crystal  space group  case  method  remark  result  measured
MnVBaP$_{2}$  #22  -  MACE-MPA-0 (machine-learned potential)  not the ground state  transverse acoustic velocity v$_{T}$ in polycrystalline form 2.704 km s⁻¹; Θ$_{D}$ (elastic) 330.0 K  -
LiH$_{4}$PCO$_{3}$  #14  ε_[010] = -2.4%, uniaxial  HSE06+D3(BJ)  -  volume 9.5 Å³ per atom  unstrained LiH4PCO3 (P21/c): volume 9.95 Å³/atom (85 K, diffraction)
Ni2Fe  P2/m  +3.6% shear strain between [010] and [001]  r2SCAN meta-GGA  -  net magnetic moment μ 1.42 μ_B/atom  unstrained Ni2Fe (alloy, Fm-3m): saturation moment per atom 1.444 μB (2 K, SQUID)
FeCaSrRaS$_{6}$  #216  opposite spins on successive (111) layers  DFT (PBEsol)  -  volume 22.7 Å³ per atom  -
SnNiAu  #189  -  r2SCAN meta-GGA  -  volume 16.9 Å³ per atom  -
UPdPt4  F-43m  -  DFT (PBEsol)  -  mean density of states in a window of roughly ±0.2 eV centred on E$_{F}$ 0.937 states/eV per atom  -
PbSi5Ge6  C222  -  PET-OMat-S (machine-learned potential)  -  lowest zone-centre optic mode frequency (negative when imaginary) 54.56 cm-1  -
WMoZrO$_{8}$  #8  pressure: 3 GPa  DFT-LDA  -  volume 12.7 Å³ per atom  -